At the r²SCAN level, a neutral cesium interstitial in Tl₂KCsO₂ in P-1 (36-atom simulation cell, with respect to the elemental phases) shows an energy of formation of 1.63 eV. At the GGA-PBE level, a magnesium tin nitride(11-20) slab in P3m1 (d_slab = 8.6 Å) shows a calculated bandgap of 0.20 eV. When bulk MgSnN2 (alloy, Fm-3m) is measured, the band gap is 2.3 eV. According to GGA-PBE, a Ca₃SSe₂(11-20) slab in P-6m2 (d_slab = 8.2 Å) has an ionisation energy of 4.87 eV. At the PET-MAD-S 1.6 (machine-learned potential) level, Au₃Pt₃Mo₂ in P4mm shows an elastic constant C44 of 16.15 GPa. At the GGA-PBE level, a rock-salt sodium hydride(001) slab (d_slab = 21.6 Å) shows an ionisation energy of 4.21 eV. At the r²SCAN level, a Ga₂In₃P₅(100) slab in I-4m2 (d_slab = 4.1 Å) shows an ionisation energy of 5.55 eV. At the GGA-PBE level, a neutral N vacancy (next to 3 Mo and 3 Nb) in TiNb2MoN4 in P-6m2 (32-atom cell) (remark: doubtful) shows a total spin magnetic moment of the cell of 0.880 μ_B. At the PBEsol+D3 level, a boron dopant on a zinc site in Zn₂Mg₃O₅ in Immm (1-in-10 replacement) (remark: doubtful: it includes the strain energy of another functional's geometry) shows a ΔE_sub of 2.19 eV. According to PBE0@PBE, a lanthanum orthotantalate(010) slab in P2/c (d_slab = 17.0 Å) has a conduction band minimum below the vacuum level of 1.57 eV. At the r²SCAN level, Sn substituting for As in SrPd2As2 in I4/mmm (1 in 10) shows a density of electronic states g(E) within roughly 0.4 eV on either side of the Fermi level of 0.423 states/eV per atom. According to GGA-PBEsol, a neutral carbon vacancy defect (site 1 of 2) in Si₅C₄Ge in Cm (30-atom simulation cell) (remark: doubtful: it relaxed to a cell whose proportions differ from the given one's by over 8%) has a density of electronic states g(E) within roughly 0.4 eV on either side of the Fermi level of 0.131 states/eV per atom. At the r²SCAN level, a trimagnesium diphosphide(111) slab in Pn-3m (d_slab = 13.8 Å) shows an average distance from each atom to its closest neighbor of 2.543 Å, a slab thickness between the outermost nuclei of 11.38 Å and a separation of the closest pair of atoms of 2.448 Å. According to PET-OMAD-S (machine-learned potential), the (010) surface of TiPtSi2 in P21/m (5.6 Å film) has a surface formation energy of 1.86 J/m². At the GGA-PBEsol level, PdNi₃Pt₄Si₈ in Pm shows a crystallographic density Dx of 9.727 g/cc, an average distance from each atom to its closest neighbor of 2.350 Å, a cell parameter a of 5.389 Å, a b-axis lattice constant of 3.480 Å, a c lattice constant of 11.72 Å and a conventional-cell β of 90.32 degrees. According to GGA-PBEsol, VGaC₂ in R3m has a calculated bandgap of 0.56 eV. According to r²SCAN, a neutral Pb-on-Se antisite in Pb2SSe in R-3m (52-atom cell, from the pure elements) (remark: doubtful: it includes the strain energy of another functional's geometry) has an energy of formation of 3.33 eV. At the GGA-PBEsol level, a neutral nickel interstitial in nickel monosulfide in P-3m1 (36-atom simulation cell) shows a density of electronic states g(E) within roughly 0.4 eV on either side of the Fermi level of 0.695 states/eV per atom. According to GGA-PBEsol, HfMoCN in P3m1 has an enthalpy of formation of -0.73 eV/atom. At the optB88-vdW level, a sulfur dopant on a carbon site (next to 3 Ti and 3 V) in VTi₃C₂N₂ in R3m (x_S = 12.5%) shows a density of electronic states g(E) within roughly 0.4 eV on either side of the Fermi level of 0.365 states/eV per atom. According to HSE06@PBE, a zinc-blende gallium(III) nitride(110) slab (d_slab = 9.7 Å) has a calculated bandgap of 2.62 eV. In the lab, bulk GaN (sphalerite, F-43m) shows a band gap of 3.27 eV. According to GGA-PBEsol, the (11-20) surface of SrGaAl2As in P3m1 (8.5 Å film) has a surface formation energy of 0.65 J/m². At the r²SCAN level, wulfenite (lead(II) molybdate) in I4₁/a shows an electron effective mass of 1.03 m0. At the PBE+D3(BJ) level, SiV₂MoO₁₀ in P-4 (remark: doubtful) shows an electron effective mass of 2.07 m0. According to GGA-PBEsol, SnSiGe2 in P3m1 has a cell parameter a of 4.117 Å and a c lattice constant of 6.793 Å. According to GGA-PBE, the (001) surface of PdSe2 in Pa-3 (12.5 Å film) has a surface formation energy of 0.21 J/m². At the revTPSS level, the (100) surface of GeSe2 in Fdd2 (6.9 Å film) shows an ionisation energy of 5.42 eV. At the r²SCAN level, a β-trisilicon tetranitride(0001) slab (d_slab = 7.3 Å) shows a calculated bandgap of 2.36 eV. Measurements on bulk Si3N4 (amorphous) find a band gap of 5.0 eV (stoichiometric). At the LDA level, a hcp metallic lead(10-10) slab in P6₃/mmc (d_slab = 9.0 Å) shows a surface formation energy of 0.51 J/m². Measurements on Pb (fcc, Fm-3m) find a mean surface energy of 0.61 J/m² (value for 0 K). At the GGA-PBE level, a sulfur dopant on an antimony site in AlInPSb in R3m (1-in-7 replacement) shows a ΔE_sub of -1.01 eV. At the GGA-PBE level, an arsenic dopant on a phosphorus site in NbTaP₂ in Imm2 (x_As = 12.5%) shows a cell parameter a of 3.337 Å, a b-axis lattice constant of 6.713 Å, a c lattice constant of 5.782 Å, an average nearest-neighbor distance at the 6-coordinate dopant site of 2.595 Å and a volumetric strain based on volume per atom of 1.293 %. At the GGA-PBE level, a phosphorus dopant on a silicon site (site 4 of 4) in GeSi₇ in P-4m2 (doped at 1 in 28, biaxially strained by -3% in the (001) plane) shows a calculated energy of the lowest unoccupied state relative to the highest occupied state of 0.000 eV. At the GGA-PBE level, wurtzite aluminium arsenide in P6₃mc shows a one-third of the trace of the high-frequency dielectric tensor of 9.464. Experiment gives AlAs (sphalerite, F-43m) an electronic permittivity of 8.16 (extrapolated to high frequency).